4H-germanium, substitutional Ir (IrGe) (site 2 of 2), 1 out of 32 by optB88-vdW => calculated gap between the highest occupied and lowest unoccupied levels 0.000 eV
chalcopyrite copper indium selenide, Pt-for-Cu substitution (PtCu), 1 out of 8 by GGA-PBEsol => calculated gap between the highest occupied and lowest unoccupied levels 0.000 eV
Cs4Au3Ag (space group Pmm2), Zn substituting for Ag, 1 in 4 by HSE06 hybrid DFT => calculated gap between the highest occupied and lowest unoccupied levels 0.000 eV
In7As2Sb5 (space group P1) by HSE03+SOC => calculated gap between the highest occupied and lowest unoccupied levels 0.051 eV
SnInI3 (space group Cmcm), S-for-I substitution (SI) (site 2 of 2), 1 out of 18 by r2SCAN meta-GGA => calculated gap between the highest occupied and lowest unoccupied levels 0.552 eV
HgSnCs2Br6 (space group Fm-3m), neutral native Sn interstitial (Sn_i), calculated in a cell of 40 atoms by MS1 (remark: doubtful: the moment doesn't fit the electron count, so bands are partly filled on this k-mesh) => calculated gap between the highest occupied and lowest unoccupied levels 0.000 eV
In3Ga3PSb5 (space group Cm) by TM => calculated gap between the highest occupied and lowest unoccupied levels 0.066 eV
Ni5Ba6O15 (space group R32), Au-for-Ni substitution (AuNi) (site 2 of 3), 1 out of 5 by PBE0 => calculated gap between the highest occupied and lowest unoccupied levels 2.399 eV, M_tot per cell 3 μB, highest spin magnetic moment among all atomic sites 1.692 μB
Ag2CdGeS4 (space group Pmn21), Br substituting for S (site 2 of 3), 1 in 16 by GGA-PBEsol => calculated gap between the highest occupied and lowest unoccupied levels 0.000 eV
stannite-type ZnCu2SiTe4, C-for-Si substitution (CSi), 1 out of 5 by GW (G0W0@r2SCAN) => calculated gap between the highest occupied and lowest unoccupied levels 0.468 eV
iron(III) arsenate (space group C2), Co-for-Fe substitution (CoFe), 1 out of 4 by HSE06 hybrid DFT => calculated gap between the highest occupied and lowest unoccupied levels 3.361 eV, M_tot per cell 1 μB, highest spin magnetic moment among all atomic sites 4.167 μB
PdSnS (space group Pca21), neutral Sn interstitial, 24-atom cell by r2SCAN meta-GGA => calculated gap between the highest occupied and lowest unoccupied levels 0.000 eV
CuC2NH2Br, Te substituting for Br in a sheet, 16.7% Te by HSE06 hybrid DFT => calculated gap between the highest occupied and lowest unoccupied levels 0.945 eV, M_tot per cell 1 μB, highest spin magnetic moment among all atomic sites 0.281 μB
InGa5PSb5 (space group P3m1), Si substituting for Ga (site 1 of 5), 1 in 20 by HSE06 hybrid DFT => calculated gap between the highest occupied and lowest unoccupied levels 0.000 eV
o-lutetium manganite by HSE06 hybrid DFT => calculated gap between the highest occupied and lowest unoccupied levels 1.928 eV, highest spin magnetic moment among all atomic sites 3.493 μB; vs experiment: ordered moment 3.37 μB (for Mn, 8 K, neutron powder diffraction)
ordered Cd0.5Hg0.125Zn0.375Se (space group P3m1), Sb-for-Se substitution (SbSe) (site 4 of 8), 1 out of 24 by GGA-PBEsol (remark: doubtful: the moment doesn't fit the electron count, so bands are partly filled on this k-mesh) => calculated gap between the highest occupied and lowest unoccupied levels 0.000 eV
Cu3As2O8 (space group P-1), Bi-for-As substitution (BiAs), 1 out of 4 by HSE06 hybrid DFT (remark: not the ground state) => calculated gap between the highest occupied and lowest unoccupied levels 2.604 eV, M_tot per cell 6 μB, highest spin magnetic moment among all atomic sites 0.792 μB
niobium diarsenide (space group C2/m), Mn-for-Nb substitution (MnNb), 1 out of 16 by PBEsol0 => calculated gap between the highest occupied and lowest unoccupied levels 0.000 eV, M_tot per cell 2 μB, highest spin magnetic moment among all atomic sites 3.803 μB
FeCaO2Cl (space group C2/m), Na-for-Ca substitution (NaCa), 1 out of 6 by HSE06 hybrid DFT (remark: not the ground state) => calculated gap between the highest occupied and lowest unoccupied levels 0.939 eV, M_tot per cell 29 μB, highest spin magnetic moment among all atomic sites 4.181 μB
laitakarite (Bi4Se3), Be-for-Bi substitution (BeBi) (3-fold site), 1 out of 16 by HSE06+D3(BJ) => calculated gap between the highest occupied and lowest unoccupied levels 0.000 eV
ordered In0.5Ga0.375Al0.125Sb (space group Pm), Si-for-Ga substitution (SiGa) (site 1 of 3), 1 out of 6 by HSE06 hybrid DFT => calculated gap between the highest occupied and lowest unoccupied levels 0.000 eV
Nb2BaLi2O7 (space group I4/mmm), neutral native Nb interstitial (Nb_i), calculated in a cell of 24 atoms by GGA-PBEsol => calculated gap between the highest occupied and lowest unoccupied levels 0.000 eV
Hf2ZrSnSe8 (space group P3m1), Bi substituting for Sn, 1 in 4 by HSE06+D3(BJ) => calculated gap between the highest occupied and lowest unoccupied levels 0.000 eV
Zn5HgS3Te3 (space group P3m1) by GGA-PBEsol => calculated gap between the highest occupied and lowest unoccupied levels 0.000 eV